First-principles data

When Sn2P2Se6 (P21/c) is calculated with optB88-vdW, the energy of formation is -0.25 eV per atom. We ran rev-vdW-DF2 on NdTe2 (P4/nmm) and found that its energy of formation is -1.30 eV per atom. When Nb2K4S11 (Pca21, no. 29) is calculated with vdW-DF-cx, the energy of formation is -0.98 eV per atom. When defect chalcopyrite HgGa2S4 (I-4) is calculated with r2SCAN+D3, the energy of formation is -0.68 eV per atom. When Ba8Sn4S15 (Pca21) is calculated with r2SCANh, the energy of formation is -1.75 eV per atom. When CdCs2Ge3Se8 (P212121, no. 19) is calculated with revPBE+D3, the energy of formation is -0.60 eV per atom. We ran HSEsol on YCu (Pm-3m) and found that its energy of formation is -0.22 eV per atom. When YCu (Pm-3m) is measured, the formation enthalpy is -39 kJ/mol. We ran r2SCAN+D4 on ε-FeSi (P213, no. 198) and found that its energy of formation is -0.32 eV per atom. In experiments on it, the formation enthalpy is -78.8 kJ/mol (298.15 K).